First-principles data

Mn6 Ni5 Pt1 (space group P2/m), (010) plane strained biaxially by -2.4%
functional: GGA-PBE
a-axis length: 6.639 Å
b-axis lattice constant: 3.022 Å
c: 8.263 Å
density: 8.802 g cm⁻³
mean NN distance: 2.523 Å
shortest center-to-vertex distance in the Pt coordination polyhedron: 2.632 Å

fluorite-type Al2Cu (space group Fm-3m), -3% biaxial strain in the (001) plane
functional: r²SCAN+D4
mean atomic volume: 15.0 Å³/atom
lab value: unstrained Al2Cu (I4/mcm): volume = 14.96 Å³/atom (diffraction)